Computed values

[DFT (r2SCAN)] Ag2S (space group Cmcm): volume = 20 Å³ per atom [measured: Ag2S (P21/c): volume 18.90 Å³/atom (diffraction)]
[the Boltzmann equation for a metal (on r2SCAN's electron-phonon coupling, with PBEsol's spin-orbit correction)] BaPtSb (space group P-6m2): mean free path of electrons at 300 K in r2SCAN, with any correction for spin-orbit coupling = 4.2 nm, phonon-limited resistivity at 300 K in r2SCAN, with any correction for spin-orbit coupling = 43.98 μΩ cm, resistivity at 300 K of a square wire 8 nm wide in r2SCAN, with any correction for spin-orbit coupling = 41.1 μΩ cm, Drude lifetime of the electrons at 300 K in r2SCAN, with any correction for spin-orbit coupling = 6.1 fs, ratio of the highest to the lowest resistivity by direction = 11.99, phonon-limited resistivity at 300 K along the best direction = 30.54 μΩ cm
[r2SCAN+rVV10] NaMgH3 (space group Pnma): density = 1.54 g/cm³, energy above competing phases = -21 meV/atom, cohesive energy = 2.30 eV/atom
[AMSET without the carriers' screening of phonons (r2SCAN's bands fitted to HSE06's, with spin-orbit coupling)] MgZn3Se4 (space group I-42m): mobility of holes at 900 K by AMSET = 7 cm²/(V s), peak power factor with holes at 900 K by AMSET = 13.6 μW/(cm K²), Seebeck coefficient with 10¹⁹ holes per cm³ at 900 K by AMSET = 486 μV/K, peak figure of merit with holes at 900 K for an assumed lattice = 0.70, mobility of holes at 900 K by AMSET along the second-best axis = 7 cm²/(V s), rate at which polar phonons scatter holes in the pure crystal at 900 K = 262.5 per ps
[HSE06 with independent particles, at long wavelengths] Ag2CdSe3SiTe (space group Cm, No. 8): long-wave birefringence by independent particles on HSE06's bands = 0.083, long-wave refractive index by independent particles on HSE06's bands = 2.60
[DFT (r2SCAN)] β-Ti3Au (space group Pm-3n): shear modulus = 77 GPa, Young's modulus = 195 GPa
[DFT (r2SCAN)] BCu2InSe4 (space group I-4, No. 82): formation energy = -0.3 eV per atom
[r2SCAN, of the electrons alone, at long wavelengths] Ag2GeS4Sr (space group I222, No. 23): birefringence = 0.244, refractive index = 2.465
[r2SCAN+rVV10] Mg2Y3Zn9 (space group Immm, No. 71): shear modulus = 45 GPa, Young's modulus = 114 GPa
[DFT (PBEsol)] 312 MAX phase C2GeTi3: resistivity at 300 K of a square wire 8 nm wide = 27.3 μΩ cm
[DFT (r2SCAN)] HfMo2 (space group Fd-3m): bulk modulus = 205 GPa
[DFT (r2SCAN)] Ir2OSc6 (space group P21/c, No. 14): density = 6.66 g/cm³, energy above competing phases = 35 meV/atom, cohesive energy = 5.87 eV/atom, states at Fermi level = 0.72 per eV per atom